Calculated properties

Q: What does DFT-PBE give for Co$_2$Fe$_2$N (No. 123) (at 10 GPa)?
A: The calculated E$_{gap}$ is 0.0 eV.

Task: estimate the DFT-r2SCAN result for a two-dimensional crystal of Bi$_2$PbSe$_4$.
Answer: valence band maximum below the vacuum level 6.2 eV

Q: What does rev-vdW-DF2 give for MoW$_3$Se$_8$ (No. 187) (+1.5% uniaxial strain along [1-100], other dimensions held)?
A: The strain energy E$_s$ is 2.580 meV atom⁻¹ and the tension-positive uniaxial stress is 2.713 GPa.

Task: estimate the PET-OMat-S (machine-learned potential) result for Bi$_2$Mn$_2$Ba$_2$O (No. 194) (remark: not the ground state).
Answer: atomic volume 31 Å^3/atom
Experimentally, it has a volume of 28.68 Å³/atom (diffraction).

Task: estimate the DFT-PBE result for Ga3Al (P4/mmm).
Answer: DOS near E$_F$ (about ±0.2 eV) 0.383 states/eV per atom

Task: estimate the DFT-PBE result for HgCd$_2$BeSe$_4$ (No. 6).
Answer: ΔH$_f$ -0.5 eV/atom

Q: What does rigid-ion Morse (force field) give for tetragonal perovskite barium titanate (-0.75% biaxial strain in the (100) plane) (remark: doubtful)?
A: The strain energy E$_s$ is 0.959 meV atom⁻¹ and the average in-plane normal stress (+ tensile, − compressive) is -1.622 GPa.

Task: estimate the DFT-PBEsol result for Pb2GeSi5 (Cm) (-2% uniaxial strain along [010]).
Answer: DOS near E$_F$ (about ±0.2 eV) 0.091 states/eV per atom, strain energy E$_s$ 2.781 meV atom⁻¹ and tension-positive uniaxial stress -1.839 GPa

Q: What does DFT-r2SCAN give for In$_4$PAs$_2$Sb (No. 38) (+0.8% uniaxial strain along [010])?
A: The atomic volume is 30 Å^3/atom.

Q: What does DFT-r2SCAN give for TiHf$_2$GeO$_8$ (No. 3) (+1.5% uniaxial strain along [001])?
A: The atomic volume is 12 Å^3/atom.

Q: What does DFT-r2SCAN give for W$_3$P (No. 121)?
A: The DOS near E$_F$ (about ±0.4 eV) is 0.571 states/eV per atom.

Task: estimate the DFT-r2SCAN result for Ba3Sr2Mn5O14 (P-3m1).
Answer: maximum site-projected spin moment 3.370 μB

Q: What does revPBE give for rock-salt zirconium nitride (remark: doubtful)?
A: The mean carrier speed at the Fermi energy is 9.966 10⁵ m/s.

Q: What does MACE-MPA-0 (machine-learned potential) give for tetragonal WSi2 (I4/mmm) (-2.4% biaxial strain in the (001) plane) (remark: without LO-TO splitting)?
A: The maximum zone-center phonon frequency (no LO-TO splitting) is 426 cm⁻¹.
As measured, WSi2 (I4/mmm) has a highest zone-centre phonon of 450 cm⁻¹ (film, Raman scattering).

Task: estimate the DFT-PBEsol result for Sn$_3$GeO$_4$ (No. 8) (at 8 GPa).
Answer: hole effective mass (harmonic mean over directions) 1.007 m0

Q: What does MACE-MPA-0 (machine-learned potential) give for Cr$_2$NiSe$_4$ (No. 227) (+1.5% uniaxial strain along [001], other dimensions held)?
A: The strain energy E$_s$ is 1.589 meV atom⁻¹ and the tension-positive uniaxial stress is 1.737 GPa.

Task: estimate the DFT-r2SCAN result for a two-dimensional crystal of GST124 (GeSb$_2$Te$_4$) (+0.5% uniaxial strain in its plane, at right angles to a shortest lattice vector).
Answer: strain energy E$_s$ 0.108 meV atom⁻¹ and uniaxial stress (tension positive) 0.404 N/m

Task: estimate the SevenNet-l3i5 (machine-learned potential) result for HfNbTi2O8 (Cm).
Answer: atomic volume 13 Å^3/atom

Q: What does DFT-PBE give for CrTiSe$_3$ (No. 161)?
A: The ΔH$_f$ is -0.8 eV/atom.

Q: What does DFT-PBE give for manganese selenide (MnSe) (No. 119) (-1.2% biaxial strain in the (110) plane)?
A: The highest Γ-point phonon frequency of the simulation cell is 214.8 cm⁻¹, the maximum site-projected spin moment is 4.108 μB, the strain energy E$_s$ is 0.924 meV atom⁻¹ and the average in-plane normal stress (+ tensile, − compressive) is -0.468 GPa.

Task: estimate the rev-vdW-DF2 result for Bi2CoNiO6 (P4mm) (+1% uniaxial strain along [001]).
Answer: DOS near E$_F$ (about ±0.2 eV) 0.465 states/eV per atom, spin polarization near the Fermi level -39.97 %, maximum site-projected spin moment 0.750 μB, strain energy E$_s$ 0.247 meV atom⁻¹ and tension-positive uniaxial stress 0.807 GPa

Q: What does r2SCAN+rVV10 give for CrPb$_2$N$_2$ (No. 139)?
A: The calculated E$_{gap}$ is 0.0 eV.

Q: What does DFT-PBE give for zinc chloride (ZnCl$_2$) (No. 122)?
A: The G$_{Hill}$ is 5.04 GPa, the VRH-averaged elastic modulus E is 12.29 GPa, the single-crystal elastic constant C11 is 12.31 GPa, the single-crystal elastic constant C12 is 0.66 GPa and the single-crystal elastic constant C13 is 7.86 GPa.

Q: What does r2SCAN+rVV10 give for Pb$_5$C$_4$Ge (No. 160)?
A: The DOS near E$_F$ (about ±0.2 eV) is 0.179 states/eV per atom.